When Sn4InCuAu2 (No. 31) (pressure: 0.5 GPa) is calculated with PET-MAD-S 1.6 (machine-learned potential), the atomic volume is 23.1 A^3/atom.
When paraelectric lead bismuth niobate (pressure: 4 GPa) is calculated with PBE+D3(BJ), the volumetric change is -3.210 %.
We ran DFT (PBE) on L12 In3Y and found that its formation enthalpy is -0.43 eV atom⁻¹.
We ran DFT (PBE) on InSc2N3 (No. 71) and found that its lowest optical phonon frequency at Γ (imaginary shown as negative) is 129.8 1/cm, its mean clamped-ion dielectric constant is 9.572 and its long-wavelength refractive index n_∞ averaged over polarisation directions is 3.094.
When Si2CO6 (No. 5) (uniaxially strained by -1.2% along [010]) is calculated with GW (G0W0 from PBE), the calculated minimum direct band gap is 9.639 eV.
When ordered Ga0.75Al0.25As (No. 156) (ε = +3.6% along [0001], all other strain components zero) is calculated with SevenNet-0+D3(BJ) (machine-learned potential), the strain energy per atom is 10.99 meV/atom and the tension-positive uniaxial stress is 4.197 GPa.
We ran PET-MAD-S 1.6+D3(BJ) (machine-learned potential) on ordered Mo0.25W0.75S2 (No. 44) ((010) plane strained biaxially by -1%) and found that its strain energy per atom is 3.561 meV/atom and its mean in-plane stress (negative in compression) is -3.188 GPa.
When PbCuLiN2 (No. 115) (pressure: 4 GPa) is calculated with DFT (PBEsol), the atomic volume is 12.3 A^3/atom.
We ran r2SCAN+D3(BJ) on Ca2SrF6 (No. 139) ((001) biaxial strain, ε_∥ = +2%, ε_⊥ = 0) and found that its calculated band gap is 7.53 eV.
We ran PBE0 on lutetium pyrogermanate (No. 227) (lattice fixed to that of Lu2Zr2O7) and found that its calculated minimum direct band gap is 4.164 eV.
We ran DFT (r2SCAN) on Ga3N2As (P3m1) (+0.5% biaxial strain in the (0001) plane) and found that its relative change in the (0001) interplanar spacing is -0.235 %.
When Mg2CaSb2 (No. 164) ((10-10) plane strained biaxially by +1.2%) is calculated with PET-MAD-S 1.6 (machine-learned potential), the atomic volume is 28.9 A^3/atom. In experiments on unstrained Mg2CaSb2 (P-3m1), the volume is 28.51 Å³/atom (diffraction).